Computed values

| formula | symmetry | system | functional | remark | result | observed |
|---|---|---|---|---|---|---|
| SrTiO3 | R3m | neutral Ti vacancy, 35-atom cell | LDA | - | max. atomic spin moment m$_s$ 0.378 μB | - |
| Zn$_2$Ni$_2$TiSiO$_8$ | Imm2, orthorhombic | - | HSE06 | - | max. atomic spin moment m$_s$ 1.694 μB | - |
| calcium fluoride | Fm$\bar{3}$m, cubic | neutral interstitial H atom, supercell size: 24 atoms | r2SCAN | doubtful | max. atomic spin moment m$_s$ 0.737 μB | - |
| Si12ON15 | P1 | - | PBE | - | max. atomic spin moment m$_s$ 0.113 μB | - |
| CrBr3 | R-3 | - | LDA | - | max. atomic spin moment m$_s$ 2.892 μB | ordered moment 2.83 μB (rhombohedral BiI3 type, for Cr, polarized neutron diffraction) |
| Bi2FeAlO6 | R3 | - | LDA+U | not the ground state | max. atomic spin moment m$_s$ 4.100 μB | - |
| β-Mn2V2O7 | C2/m | - | PBE | not the ground state | max. atomic spin moment m$_s$ 3.825 μB | Mn2V2O7 (alpha, triclinic, P-1): ordered moment 5.19 μB (single crystal, for Mn, 4 K, single-crystal neutron diffraction refinement) |
| ilmenite cobalt(II) titanate(0001) surface | - | 9.3 Å thick film | PBE | - | max. atomic spin moment m$_s$ 2.486 μB | - |
| HfZrTi$_2$O$_8$ | Imm2, orthorhombic | vanadium replacing Ti (site 2 of 2), 1 in every 6 substituted | PBEsol | - | max. atomic spin moment m$_s$ 0.892 μB | - |
| TiVO$_4$(100) surface | Pmn2$_1$, orthorhombic | 4.4 Å thick film | PBE | - | max. atomic spin moment m$_s$ 0.687 μB | - |
| SnF4 | I4/mmm | O substituting for F (1-fold site), under +0.8% of biaxial strain in the (001) plane, 5% O | rev-vdW-DF2 | doubtful: differences from other cells or methods may come from unequal k-meshes, smearings or other settings | max. atomic spin moment m$_s$ 0.743 μB | - |
| FeCuCo2Mn2Ni2 | P4mm | - | PBE | - | max. atomic spin moment m$_s$ 3.178 μB; E$_{mix}$ (ref. FeCoMnNi and CuCoMnNi, both P4mm) -7.769 meV per atom | - |
| rutile titanium dioxide | - | P replacing O, 1 in every 16 substituted | PBEsol | - | max. atomic spin moment m$_s$ 0.342 μB | - |
| ordered AlP$_{0.25}$As$_{0.75}$ | Amm2, orthorhombic | neutral Al vacancy defect (next to 4 As), supercell size: 64 atoms | r2SCAN | - | max. atomic spin moment m$_s$ 0.250 μB | - |
| ordered Ge$_{1.5}$Si$_{1.5}$N$_4$ | P$\bar{6}$, hexagonal | neutral Si vacancy defect, supercell size: 28 atoms | rSCAN | - | max. atomic spin moment m$_s$ 0.732 μB | - |
| magnesium metavanadate | C2/m, monoclinic | neutral Mg on the vanadium site, supercell size: 27 atoms | PBE | - | max. atomic spin moment m$_s$ 0.967 μB | - |
| YBi$_2$O$_4$Cl | P4/mmm, tetragonal | Cd replacing Bi, 25% Cd-doped | TASK | - | max. atomic spin moment m$_s$ 0.134 μB | - |
| rutile-type manganese(II) fluoride | - | neutral interstitial H atom, supercell size: 24 atoms | PBE0 | doubtful | max. atomic spin moment m$_s$ 4.631 μB | - |
| sodium selenate | Fddd, orthorhombic | neutral Se vacancy defect, supercell size: 28 atoms | r2SCAN | doubtful | max. atomic spin moment m$_s$ 1.280 μB | - |
| BaFe2HfO6 | R3 | - | RPBE | - | max. atomic spin moment m$_s$ 3.858 μB | - |
| iron(III) tantalate | Cmcm, orthorhombic | - | HSE06 | - | max. atomic spin moment m$_s$ 4.255 μB | FeTaO4 (P42/mnm): ordered moment 2.96 μB (for Fe, 77 K) |
| LaBiFe$_2$O$_6$ | R3, rhombohedral | - | PBE | - | max. atomic spin moment m$_s$ 3.696 μB | - |
| NiClI | R3m, rhombohedral | - | LDA+U | - | max. atomic spin moment m$_s$ 1.455 μB | - |
| Sr$_3$VMnO$_8$ | R3m, rhombohedral | neutral O vacancy defect (site 3 of 4), supercell size: 26 atoms | PBEsol | doubtful | max. atomic spin moment m$_s$ 2.819 μB | - |
| Rh$_3$AgCu$_4$ | P3m1, trigonal | Mn replacing Cu (next to 6 Cu and 6 Rh), 25% Mn-doped | PBEsol | doubtful | max. atomic spin moment m$_s$ 0.001 μB | - |
| rhombohedral chromium(III) chloride | R$\bar{3}$, rhombohedral | sheet, 1-layer slab | r2SCAN+rVV10 | - | max. atomic spin moment m$_s$ 2.702 μB | - |
| HfNiSi | - | (110) film, about 10 Å thick (on the ordered crystal's own axes), with V for the outermost Hf | RPBE | - | max. atomic spin moment m$_s$ 1.154 μB | - |
| MnAlO$_2$Cl$_2$ | Pmm2, orthorhombic | - | LDA+U | - | max. atomic spin moment m$_s$ 3.923 μB | - |
| WV$_2$MoO$_{10}$ | P$\bar{4}$, tetragonal | sheet, layer count 2 | PBE | - | max. atomic spin moment m$_s$ 0.914 μB | - |
| CrCo$_3$S$_4$Br$_4$ | - | sheet | HSE03 | - | max. atomic spin moment m$_s$ 3.031 μB | - |
| SrAl$_2$B$_2$O$_7$ | R32, rhombohedral | neutral B vacancy defect, supercell size: 36 atoms | PBEsol | doubtful | max. atomic spin moment m$_s$ 0.778 μB | - |
| KMgNiO6I | P312 | - | HSE06 | - | max. atomic spin moment m$_s$ 1.703 μB | - |